MgBeSe2 (space group Cm), at 600 K; r2SCAN meta-GGA; phonon thermal conductivity 8.0 W m⁻¹ K⁻¹; monoisotopic lattice thermal conductivity 8.3 W m⁻¹ K⁻¹; κ<sub>L</sub> at 100 nm grain size 5.2 W m⁻¹ K⁻¹; lattice thermal diffusivity α<sub>L</sub> 4.3 mm²/s; volumetric specific heat at constant volume 1.87 MJ/(m³ K); heat-capacity-weighted phonon–phonon linewidth in per cent of frequency 2.0
YRh<sub>3</sub>Si<sub>2</sub> (space group No. 191); r²SCAN with spin–orbit coupling (remark: The undoped crystal's own electrons and holes change the coefficient by 10 μV/K or more up to 10²¹ per cm³ at 300 K, up to 10²¹ at 600 K and up to 10²¹ at 900 K, and the second set's often at heavier doping and lower temperature too. Those values, of which some even have their sign reversed, hang on the overlap, and on giving electrons and holes the same relaxation time. HSE06 gives these bands no gap); σ/τ at zero doping and T = 300 K 530 ×10¹⁸ per Ω m s; σ/τ at zero doping and T = 600 K 530 ×10¹⁸ per Ω m s; σ/τ at zero doping and T = 900 K 540 ×10¹⁸ per Ω m s
calcium metagermanate (CaGeO<sub>3</sub>) (space group No. 15), absolute temperature 600 K; r2SCAN meta-GGA; cubic anharmonic force as a percentage of the harmonic force at classical thermal displacements 23; four-phonon percentage of the total scattering rate of heat-carrying phonons 17; coherences' conductivity κ<sub>C</sub> as a percentage of total lattice thermal conductivity 26
GaV<sub>3</sub>O<sub>9</sub> (space group No. 15); r2SCAN meta-GGA; NN V–O separation 1.66 Å; NN Ga–O separation 1.94 Å
Rb2PtF6 (space group P-3m1), electrons; HSE06 with spin–orbit coupling (remark: The electrons are so heavy that they may hop rather than move in bands, which the calculation assumes); S (600 K, doping 1e+18 cm⁻³) -824 μV K⁻¹; S (600 K, doping 1e+19 cm⁻³) -626 μV K⁻¹; S (600 K, doping 1e+20 cm⁻³) -427 μV K⁻¹; S (600 K, doping 1e+21 cm⁻³) -226 μV K⁻¹
GeS2 (space group I-42d); r2SCAN meta-GGA (remark: signs depend on the cell's orientation); electronic contribution to the Pockels coefficient r<sub>41</sub> -3.03 pm/V; electronic contribution to the Pockels coefficient r<sub>63</sub> -3.15 pm/V
BaMgCo<sub>2</sub>F<sub>8</sub> (space group No. 2); r²SCAN+U (remark: has imaginary modes); minimum phonon frequency (negative if imaginary) -19 cm-1; maximum phonon frequency 551 cm-1; maximum longitudinal phonon frequency at the Gamma point 551 cm-1
carbon dioxide (CO<sub>2</sub>) (space group No. 136); r²SCAN+rVV10 (remark: without LO-TO splitting); ω<sub>max</sub>(Γ) 2366 cm-1 [expt.: CO2 (alpha-CO2 (cubic), Pa-3): highest zone-centre phonon 2344 cm⁻¹ (film, 65 K, infrared transmission spectroscopy)]
Ca<sub>2</sub>Sn<sub>3</sub>O<sub>8</sub> (space group No. 186); r2SCAN meta-GGA; powder SHG coefficient 0.86 pm/V; d<sub>max</sub> for E(2ω) ∥ E(ω) 2.10 pm/V; Miller's delta 0.058 pm/V
Lu<sub>2</sub>ZrO<sub>5</sub> (space group No. 63), absolute temperature 600 K; r2SCAN meta-GGA; median mean free path of heat-carrying phonons 36 nm; median group speed of heat-conducting phonon modes 2.8 km s⁻¹; median τ<sub>ph</sub> (heat carriers) 11 ps
CuCrV4O12 (space group C2); r²SCAN+U and HSE06; single-crystal elastic constant C44 28.9 GPa; single-crystal elastic constant C55 34.7 GPa; single-crystal elastic constant C66 46.0 GPa; single-crystal elastic constant C15 -1.2 GPa; single-crystal elastic constant C25 -5.5 GPa; single-crystal elastic constant C35 -2.5 GPa
CaIn<sub>2</sub>P<sub>2</sub> (space group No. 166); r²SCAN with spin–orbit coupling (remark: The undoped crystal's own electrons and holes change the coefficient by 10 μV/K or more up to 10¹⁸ per cm³ at 900 K, and the second set's often at heavier doping and lower temperature too. Those values hang on the gap, and on giving electrons and holes the same relaxation time. r2SCAN usually makes a gap too narrow. HSE06 gives these bands a gap of 1.13 eV); intrinsic Seebeck coefficient along the a axis at 600 K -337 μV K⁻¹; intrinsic Seebeck coefficient along the a axis at 900 K -257 μV K⁻¹; c-axis Seebeck coefficient α<sub>c</sub> (undoped, T = 600 K) 301 μV K⁻¹; c-axis Seebeck coefficient α<sub>c</sub> (undoped, T = 900 K) 251 μV K⁻¹
NbCoSn (space group F-43m), electrons; HSE06 with spin–orbit coupling; S (300 K, doping 1e+18 cm⁻³) -586 μV K⁻¹; S (300 K, doping 1e+19 cm⁻³) -389 μV K⁻¹; S (300 K, doping 1e+20 cm⁻³) -199 μV K⁻¹; S (300 K, doping 1e+21 cm⁻³) -64 μV K⁻¹
Eu<sub>5</sub>Ru<sub>2</sub>O<sub>12</sub> (space group No. 12), absolute temperature 300 K; r2SCAN meta-GGA; phonon thermal conductivity 8.6 W m⁻¹ K⁻¹; monoisotopic lattice thermal conductivity 8.6 W m⁻¹ K⁻¹; κ<sub>L</sub> at 100 nm grain size 5.2 W m⁻¹ K⁻¹; lattice thermal diffusivity α<sub>L</sub> 3.5 mm²/s; volumetric specific heat at constant volume 2.43 MJ/(m³ K); heat-capacity-weighted phonon–phonon linewidth in per cent of frequency 1.3
Ba<sub>2</sub>CoRuO<sub>6</sub> (space group No. 12); r²SCAN+U and HSE06; static ε<sub>r</sub> 23
SrZnPF (space group P4/nmm), electrons; r²SCAN with spin–orbit coupling; S (300 K, doping 1e+18 cm⁻³) -380 μV K⁻¹; S (300 K, doping 1e+19 cm⁻³) -194 μV K⁻¹; S (300 K, doping 1e+20 cm⁻³) -59 μV K⁻¹